First-principles data

Mn3Fe3PtCo (space group P4mm) (-0.75% biaxial strain in the (001) plane) was studied in PBEsol (remark: doubtful), where its volume equals 11.0 Å³ per atom.
Within PBEsol, AsP₂Sr (space group P1̄, no. 2) (remark: doubtful: the gap is so narrow that the bands may be inverted) is found to have a hole conductivity effective mass (directional harmonic mean) of 0.363 m₀.
Measurements on C20H20F6O4PS12 (P-1) find a = 5.781, b = 9.22, c = 15.784 Å (single crystal, 293 K, single-crystal X-ray diffraction, on the paper's own axes). Within r²SCAN+D3(BJ), C20H20F6O4PS12 (space group P-1) (-0.75% uniaxial strain along [010]) is found to have a lattice constant a of 5.701 angstrom, a unit-cell parameter b of 8.824 angstrom, a c-axis length of 15.91 angstrom, a ρ of 1.930 g/cm3, a mean nearest-neighbour distance of 1.326 angstrom and a d_min(H–first shell) of 1.085 angstrom.
Within HSE06, AlFe₃InSi₃ (space group P1̄, no. 2) (+2% biaxial strain in the (001) plane) is found to have a calculated Eg (direct) of 1.097 eV and an average in-plane stress (tensile positive) of 6.811 GPa.
Al₅Ru₆Sn (space group Cmmm, no. 65) was studied in SG4, where its E_f equals -0.55 eV atom⁻¹.
Ta2Se3 (space group P21/m) (-1.5% biaxial strain in the (100) plane) was studied in HSE06, where its volume equals 19.6 Å³ per atom.
Within HSE06, CuFePt₆ (space group P4/mmm, no. 123) (remark: doubtful) is found to have a volume of 14.5 Å³ per atom.
In the lab, AgBiS2 (P-3m1) shows a volume of 22.79 Å³/atom (diffraction). Within r²SCAN+D3(BJ), AgBiS₂ (space group R3m, no. 160) is found to have a volume of 26.0 Å³ per atom.
Within LDA, AlB₄N₅ (space group I4̄, no. 82) is found to have a hole conductivity effective mass (directional harmonic mean) of 0.606 m₀.
When NiO3Ti (ilmenite, R-3) is measured, the ordered moment is 2.25 μB (for Ni). NiO₃Ti (space group Pnma, no. 62) was studied in AK13, where its maximum local spin moment equals 1.656 μB.
Ga₂In (space group I4/mmm, no. 139) was studied in r²SCAN+SOC, where its DOS near EF (about ±0.2 eV) equals 0.354 states/eV per atom and its mean Fermi speed equals 12.19 10⁵ m/s.
Au2ZnGeS4 (space group Pmn21) was studied in HSE06 (remark: doubtful), where its hole conductivity effective mass (directional harmonic mean) equals 0.942 m₀.
Within GLLB-SC, F₂O₉Pb₂Ti₄ (space group C2/m, no. 12) (+2% biaxial strain in the (010) plane, other dimensions held) is found to have a hole conductivity effective mass (directional harmonic mean) of 2.857 m₀.
ordered Mg₀.₂₅Hg₀.₇₅S (space group P4̄3m, no. 215) was studied in HISS, where its calculated band gap equals 1.78 eV.
Cu₂Fe₅Ni (space group R3̄m, no. 166) (on the lattice of Ru5Cu2Ni) was studied in PBEsol, where its DOS near EF (about ±0.2 eV) equals 1.278 states/eV per atom, its electron spin polarization in an energy window around EF equals -73.40 % and its maximum local spin moment equals 2.815 μB.
Within r2SCAN, Cu₂FN (space group I4₁/amd, no. 141) is found to have a volume of 10.3 Å³ per atom.